1. ordered Hf0.25Zr0.75O2 (No. 38), +0.75% [010] uniaxial strain: HSE06@PBE calculated band gap 6.12 eV
2. inverse perovskite Ba3PbO (No. 221): DFT (PBEsol) bulk modulus 40 GPa
3. YSc2InN4 (P4mm): DFT (PBE) lattice constant a 3.303 Å, lattice constant c 9.395 Å, density 5.663 g/cm³, mean distance to the nearest neighbour 2.247 Å
4. Ba2Si (No. 225), (001) in-plane biaxial strain of +1.5%, no out-of-plane cell relaxation: DFT (PBEsol) mean distance to the nearest neighbour 3.426 Å, shortest distance from Ba to its first shell of neighbours 3.426 Å, longest distance from Ba to its first shell of neighbours 3.426 Å
5. Ge3Si3N8 (R-3m): DFT (PBEsol) electron effective mass 0.37 m_e
6. ordered Al0.5Ga0.5Sb (No. 156): DFT (PBE) volume 30.1 Å³/atom
7. MgS (No. 216): DFT (PBE) shear modulus (Hill average) 19.77 GPa, Young's modulus (Hill average) 53.04 GPa, elastic constant C11 70.02 GPa, elastic constant C12 48.41 GPa, elastic constant C44 29.62 GPa
8. NiGa4 (I4/mmm): PET-OMat-S (machine-learned potential) formation energy -0.15 eV/atom
9. Rh: PBE+rVV10L bulk modulus 270 GPa [observed: bulk modulus = 270.5 GPa (fcc)]
10. CoPtNi2Si4 (No. 11), +1.6% biaxial strain parallel to (001): LDA (VWN) calculated band gap 0.00 eV
11. ordered InP0.4As0.6 (No. 44), +0.75% biaxial strain parallel to (010): r²SCAN+rVV10 calculated smallest direct gap 0.326 eV [observed: InP0.4As0.6 (alloy, F-43m): band gap = 0.79 eV (film, 77 K, photoluminescence)]
12. BaPbOS (No. 160), -1% [0001] uniaxial strain: DFT (PBE) lattice constant a 4.130 Å, lattice constant c 20.26 Å, density 6.533 g/cm³, mean distance to the nearest neighbour 2.770 Å, shortest distance from Pb to its first shell of neighbours 2.880 Å, longest distance from Pb to its first shell of neighbours 2.941 Å
13. CuZn5O6 (No. 156), applied [11-20]–[0001] shear of +2.25%: DFT (PBEsol) mean distance to the nearest neighbour 1.962 Å, shortest distance from O to its first shell of neighbours 1.945 Å, longest distance from O to its first shell of neighbours 2.003 Å
14. Na2Cd3Te4 (No. 215): WC electron effective mass 0.10 m_e
15. MoNbSe4 (No. 187), pressure: 6 GPa: GFN1-xTB (tight binding) volume 17.2 Å³/atom
16. YB6 (No. 221): PET-MAD-S 1.6 (machine-learned potential) bulk modulus 164 GPa [observed: bulk modulus = 165.9 GPa (cubic CaB6-type, 300 K, synchrotron X-ray diffraction in diamond anvil cell)]
17. CaMnO2 (No. 166), in the EuMnO2 lattice: DFT (PBE) magnetic moment 1.25 μB/atom
18. ZnCdAl (No. 99), -3% [110] uniaxial strain: DFT-LDA volume 16.9 Å³/atom
19. HfC (P63/mmc): PET-MAD-S 1.6 (machine-learned potential) formation energy -0.88 eV/atom [observed: HfC (NaCl-type, Fm-3m): formation enthalpy = -208 kJ/mol]
20. cubic CsPbBr3 (No. 221): PBE+D3 hole mass (harmonic mean over directions) 0.155 m_e [observed: CsPbBr3 (Pnma): hole mass = 0.24 m_e (single crystal, angle-resolved photoelectron spectroscopy)]
21. ordered HgS0.25Se0.25Te0.5 (No. 8): Stillinger-Weber (force field) (remark: without LO-TO splitting) highest zone-center phonon 322 cm-1
22. Rb2S3 (No. 36), +0.5% biaxial strain parallel to (100): DFT (PBE) longest distance from Rb to its first shell of neighbours 3.862 Å, strain normal to the (100) plane -0.338 %
23. ordered HfW0.5Mo1.5N3 (No. 156), -0.8% [0001] uniaxial strain: DFT (PBEsol) density of states within about 0.4 eV of the Fermi level 0.389 states/eV per atom, energy relative to the unstrained cell 1.337 meV/atom, uniaxial stress, positive in tension -5.080 GPa
24. InAlO3 (No. 194), (0001) in-plane biaxial strain of +1.5%, no out-of-plane cell relaxation: DFT (r2SCAN) electron effective mass 0.28 m_e
25. ordered AlP0.5As0.5 (No. 160), -2.4% biaxial strain parallel to (0001): DFT (r2SCAN) calculated smallest direct gap 2.514 eV
26. Hf2TiCN2 (I4mm): MACE-MPA-0 (machine-learned potential) (remark: without LO-TO splitting) highest zone-center phonon 553 cm-1
27. ordered Ta0.5Nb0.5Bi (No. 8): DFT (r2SCAN) mean distance from the Bi site to its 6 nearest neighbours 2.878 Å
28. ordered MoSe1.75Te0.25 (No. 8), -1% [001] uniaxial strain: rev-vdW-DF2 hole mass (harmonic mean over directions) 1.154 m_e, energy relative to the unstrained cell 1.109 meV/atom, uniaxial stress, positive in tension -1.608 GPa
29. InB3N4 (P-43m): PET-OMat-S (machine-learned potential) Vickers hardness (empirical estimate) 18.09 GPa, longitudinal speed of sound in a polycrystal 8.948 km/s, transverse speed of sound in a polycrystal 4.815 km/s, elastic Debye temperature 794.7 K
30. Y2Fe12P7 (P-3): DFT (PBE) lattice constant a 9.026 Å, lattice constant c 3.606 Å
31. K2BiAsSnS6 (No. 143), +1% biaxial strain parallel to (0001): PBE+SOC calculated band gap 1.05 eV
32. Hf3Nb2CN4 (No. 166), applied [1-100]–[0001] shear of +3.6%: DFT (PBEsol) density of states within about 0.2 eV of the Fermi level 0.341 states/eV per atom, energy relative to the unstrained cell 9.903 meV/atom, shear stress 7.934 GPa